Simulation summary

When Al (Fm-3m) at ambient pressure is measured, the band gap is 0 eV (a metal, no gap). DFT (PBEsol) predicts that Al in Fm-3m (at 12 GPa) has a computed band gap of 0.00 eV. Experiment gives AgI (P63mc) a band gap of 2.8 eV. DFT (LDA) gives β-silver monoiodide in P63mc a computed band gap of 1.08 eV.